zinc indium selenide (ZnIn2Se4) (Fd-3m) | HSE06 | calculated minimum direct energy gap 1.279 eV; vs measured: ZnIn2Se4 (alloy, I-42m): smallest direct gap 1.82 eV
YAuSn (P6_3mc) | PBEsol | density of states N(E) averaged over approximately EF ± 0.2 eV 0.192 states/eV per atom
ScLiSTe (R-3m) | PET-OMat-S (machine-learned potential) | bulk elastic modulus 47 GPa
CaYSeS (R3m) | HSE06 | bulk elastic modulus 72 GPa
Ag2AlBSe4 (I-4) | r2SCAN | mean atomic volume 21.8 Å³ per atom
LiLuOS (P4/nmm) | PBEsol | static relative permittivity 26.6
Ba2FeLi (R3m) | PBEsol (remark: not the ground state) | magnetic moment 0.53 Bohr magnetons per atom
BaZnNiGa (R3m) | MACE-MPA-0 (machine-learned potential) | G_VRH 15.51 GPa | E_VRH 41.98 GPa | stiffness matrix element C11 100.9 GPa | stiffness matrix element C12 50.98 GPa | stiffness matrix element C13 17.00 GPa | stiffness matrix element C33 73.23 GPa
L21 TaFe2Al | PBEsol+DMFT | largest screened d-shell local moment in the paramagnetic phase 0.057 Bohr magnetons | largest instantaneous d-shell magnetic moment 1.616 Bohr magnetons
γ-TiCu (P4/nmm), shear strain of +3% between the [100] and [001] directions | HSE06 (remark: without LO-TO splitting) | maximum zone-center phonon frequency (no LO-TO splitting) 322 cm^-1
Ba2In2O5 (I-42m) | r2SCAN+D3(BJ) | mean electronic dielectric constant ε∞ 4.141 | isotropically averaged refractive index n(λ → ∞) 2.035 | refractive index difference ne − no -0.033
LaSnN (P4/nmm) | MACE-MPA-0 (machine-learned potential) | bulk elastic modulus 39 GPa